Computed values

compound & space group & method & mean atomic volume [A^3/atom] & expt. \\
\hline
FeGeO3F & Amm2 & r2SCAN+U & 10.3 & - \\
Ba3Zn2Ge4 & P-62m & r2SCAN meta-GGA & 27.4 & - \\
Li2Cu3Al & P63/mmc & r2SCAN meta-GGA & 13.9 & - \\
ordered W0.25Mo0.75S2 & Pmmn & HSE06+D3 & 16.7 & - \\
Ag2BiNi2V2O8(AsO4) & C2/c & r2SCAN+U & 12.7 & - \\
ZrSe2 & R-3m & r2SCAN+D4 & 26.8 & - \\
GaHfNbO6 & P21/c & HSE06 hybrid DFT & 10.9 & - \\
NaInSb4 & F222 & r2SCAN+rVV10 & 34.3 & - \\
Cs2PbSbF & R3m & r2SCAN+rVV10 & 35.8 & - \\
HfSiO4 (hafnium orthosilicate) & P6422 & PBE0 & 18.8 & HfSiO4 (I41/amd): volume = 10.73 Å³/atom (diffraction) \\
K2Ba2FeNb3O12 & R3m & r2SCAN+U & 13.2 & - \\
Hf2GeN4 & Fd-3m & r2SCAN meta-GGA & 12.2 & - \\
MgBeTe2 & P-4m2 & r2SCAN+rVV10 & 27.6 & - \\
Cu6Cr3RhMo4O24 & C2/c & r2SCAN meta-GGA & 10.4 & - \\
Sc6WO12 & R-3 & r2SCAN meta-GGA & 11.4 & volume = 11.66 Å³/atom (diffraction) \\
Bi2S3 (bismuth trisulfide) & P-3m1 & r2SCAN+rVV10 & 26.5 & Bi2S3 (Pnma): volume = 25.36 Å³/atom (diffraction) \\